Crystal  Space group  Case  Method  Remark  Result  observed
WTaSi  #63  -  DFT (LDA)  -  density of states within about 0.2 eV of the Fermi level 0.528 states/eV per atom  -
CdCl2-type cadmium bromide  -  -  HSE06@PBE  -  calculated band gap 3.80 eV  band gap = 4.5 eV
GeSSe  -  2D form, strained +0.8% along both in-plane axes  DFT (PBE)  -  calculated smallest direct gap 0.722 eV  -
rock salt tin monophosphide  #225  uniaxial strain ε = -3% along [001]  vdW-DF2  -  lowest optical phonon at the zone centre (negative if imaginary) -92.96 cm⁻¹  -
zinc blende aluminum arsenide  #216  uniaxial strain ε = +0.75% along [111]  MACE-MPA-0 (machine-learned potential)  without LO-TO splitting  top optical phonon 329 cm-1  unstrained AlAs (zinc blende, F-43m): highest zone-centre phonon = 363 cm⁻¹ (Raman)
CuPt-ordered Ga₀.₅Al₀.₅As  -  uniaxial strain ε = +0.75% along [0001]  GFN1-xTB (tight binding)  -  energy relative to the unstrained cell 0.382 meV/atom; uniaxial stress, positive in tension 0.719 GPa  -
WTi₂VSi₄  #25  -2.25% (001) biaxial strain, out-of-plane dimension fixed  DFT (PBEsol)  -  density of states within about 0.2 eV of the Fermi level 0.532 states/eV per atom  -
Al2NCl  -  sheet, +1.5% biaxial strain in its plane  DFT (PBE)  -  electron affinity 2.85 eV  -
PbCaVO₄  #107  -  DFT (LDA)  -  density of states within about 0.2 eV of the Fermi level 0.287 states/eV per atom; spin polarisation near the Fermi level 82.12 %; largest spin moment on one atom 0.585 μB  -
ordered Hf₀.₂₅Ti₀.₇₅O₂  #10  -1.5% isotropic strain within the (001) plane  hybrid DFT (HSE06)  -  calculated smallest direct gap 3.610 eV  -
MgZn₂O₃  #8  +2.4% isotropic strain within the (100) plane  DFT (LDA)  -  mean electron mass 0.22 m_e  -
ordered SnS₀.₅Se₁.₅  #164  -  DFT (PBE)  doubtful  density of states within about 0.4 eV of the Fermi level 0.390 states/eV per atom  -
Fe3Co5  Pmm2  -  DFT (PBE)  -  calculated band gap 0.00 eV  -
α-Ga2O3  R-3c  at 1.5 GPa  HSE06@PBE  -  calculated band gap 4.13 eV  Ga2O3 (α, corundum, R-3c) at ambient pressure: band gap = 5.1 eV
NiW₃  #225  -  SevenNet-0 (machine-learned potential)  -  energy of formation 0.06 eV/atom  -
TaVS₅  #107  under 1 GPa pressure  DFT (PBE)  -  density of states within about 0.2 eV of the Fermi level 0.585 states/eV per atom  -
Cd3Mg3SeTe5  Cm  -  PET-OMat-S (machine-learned potential)  -  lowest optical phonon at the zone centre (negative if imaginary) 27.68 cm⁻¹  -
matlockite-type BaFBr  P4/nmm  -  CHGNet 0.3.0 (machine-learned potential)  -  lowest optical phonon at the zone centre (negative if imaginary) 64.04 cm⁻¹  -
BiSb₃Se₂Te₄  #160  +3% (0001) biaxial strain, out-of-plane dimension fixed  PBE+D3(BJ)  -  mean distance to the nearest neighbour 3.023 Å; shortest distance from Bi to its first shell of neighbours 3.067 Å; longest distance from Bi to its first shell of neighbours 3.125 Å  -
YLuCl₆  -  2D form  DFT (PBEsol)  -  lattice constant a 6.765 Å; mean distance to the nearest neighbour 2.581 Å; height between the outermost atoms 2.948 Å; shortest distance from Cl to its first shell of neighbours 2.575 Å; longest distance from Cl to its first shell of neighbours 2.626 Å  -
rock salt tungsten carbide  -  -  DFT (PBE)  -  density of states within about 0.2 eV of the Fermi level 0.537 states/eV per atom  -
Y2TaNbO8  P2  -  MACE-MPA-0 (machine-learned potential)  -  shear modulus (Hill average) 61.56 GPa; Young's modulus (Hill average) 160.8 GPa; Poisson's ratio (Hill average) 0.306; longitudinal speed of sound in a polycrystal 5.907 km/s; transverse speed of sound in a polycrystal 3.124 km/s; elastic Debye temperature 445.4 K  -
ordered Ge₂.₅Si₀.₅N₄  #166  -  DFT (r2SCAN)  -  hole mass (harmonic mean over directions) 0.770 m_e  -
Hf₃NbO₈  #25  -  MACE-MPA-0 (machine-learned potential)  -  lowest optical phonon at the zone centre (negative if imaginary) 58.22 cm⁻¹  -
CoCl₂ (cobalt chloride)  -  2D form, +4% uniaxial strain along the shortest lattice vector, other dimensions fixed  DFT (r2SCAN)  -  largest spin moment on one atom 2.639 μB  -
CdMnS₂  #8  -  vdW-DF-cx  -  mean electron mass 1.81 m_e  -
CuAu-ordered Ga₀.₅Al₀.₅N  #115  -  B3LYP  -  calculated band gap 4.38 eV  -
CrI₃ (chromium triiodide)  -  2D form  HSEsol  -  calculated band gap 2.07 eV  -
Y₂MgSe₄ spinel  -  -  DFT (PBEsol)  -  energy of formation -1.69 eV/atom  -
Mg₄CuBi₂Sb₃  #6  -  PET-OMAD-S (machine-learned potential)  -  energy of formation -0.05 eV/atom  -
AuCd  P-6m2  -  DFT (r2SCAN)  -  calculated band gap 0.00 eV  -
WMo3Te8  Pmm2  +2% uniaxial strain along [001]  HSE06@PBE  -  calculated smallest direct gap 1.277 eV  -